Simulation summary

HSEsol run on InSeCl (P3m1) finished: calculated Eg = 2.48 eV
HSE12s run on urea (CH4N2O) (P-42_1m) finished: calculated Eg = 6.82 eV [lab value: optical gap = 6.18 eV (optical data)]
r2SCAN+rVV10 run on CdSn3O4 (I4mm) finished: calculated Eg = 0.53 eV
DFT (r2SCAN) run on strontium orthogermanate (Fddd), +1.6% uniaxial deformation along [100] finished: calculated Eg = 4.07 eV
hybrid DFT (HSE06) run on MgMoN2 (P63/mmc), +3% shear strain between [11-20] and [0001] finished: calculated Eg = 1.22 eV
rVV10 run on C20H20S2 (P-1), pressure: 2 GPa finished: calculated Eg = 2.39 eV
DFT (r2SCAN) run on MgZn5S6 (C222), -1% uniaxial deformation along [001] finished: calculated Eg = 2.87 eV
hybrid DFT (HSE06) run on GeAs2Te4 (R-3m), R-3m-ordered, unlike-pair fraction 40% finished: calculated Eg = 0.43 eV
hybrid DFT (HSE06) run on Cs2MoI6 (P-3m1) (remark: doubtful) finished: calculated Eg = 0.32 eV
hybrid DFT (HSE06) run on GeSi2 (P-3m1) finished: calculated Eg = 0.73 eV
HISS+SOC run on AlPSSe3 (P1) finished: calculated Eg = 2.99 eV
DFT (r2SCAN) run on Sr2Zn2InGa5 (C2) finished: calculated Eg = 0.00 eV